At the WC level, monoclinic niobium dioxide (C2/m) (+2.25% biaxial strain in the (001) plane) shows an atomic volume of 13.8 Å3/atom. In the lab, unstrained NbO2 (I41/a) shows a volume of 11.59 Å³/atom (diffraction). According to DFT (LDA), a nanosheet of yttrium(III) iodide has an effective mass of electrons of 0.73 m_e. At the revPBE+D3(BJ) level, a nanosheet of Bi5SbSeTe8 shows a calculated lowest direct bandgap of 1.092 eV. At the DFT-PBEsol level, cubic BaMgHfTiO6 (F-43m) shows a density of 6.322 g cm⁻³, a mean nearest-neighbor separation of 2.130 Å, a cell parameter a of 7.982 Å and an average distance from the Mg site to its 12 nearest neighbors of 2.822 Å. According to HSEsol, calcite-type indium orthoborate has a calculated band-gap energy of 4.25 eV. As measured, it has a band gap of 5.4 eV (powder). At the DFT-PBE level, Cd2Zn3S4Se (R3m) shows a calculated lowest direct bandgap of 1.584 eV. At the DFT-PBEsol level, NiAs-type SnCu (-4.5% uniaxial strain along [0001]) shows a lowest zone-center optical phonon frequency (negative if imaginary) of 119.2 cm-1. At the DFT (r2SCAN) level, Al4HfTiO10 (Amm2) (-1.2% biaxial strain in the (001) plane) shows a directionally averaged hole effective mass (harmonic mean) of 1.024 m_e. At the DFT (r2SCAN) level, a nanosheet of Ca2FeO3Cl (+2% biaxial strain in its plane) shows a work function φ of 4.74 eV. According to PET-OMat-S (machine-learned potential), tetragonal Mn2AuSi (P4/mmm) has a C44 of 70.88 GPa and a maximum zone-centre vibrational frequency of the computational cell of 340.1 cm-1. At the PET-OMat-S (machine-learned potential) level, wolframite-type scandium tantalate (+1.6% biaxial strain in the (100) plane) shows an atomic volume of 12.1 Å3/atom. At the DFT-PBEsol level, monoclinic Na3AgH4O4 (Cm) (-1.5% uniaxial strain along [010]) shows a cell parameter a of 10.93 Å, a b-axis length of 6.839 Å, a c lattice constant of 3.397 Å, a density of 3.300 g cm⁻³, a mean nearest-neighbor separation of 1.427 Å and a min. Ag–1NN distance of 2.395 Å.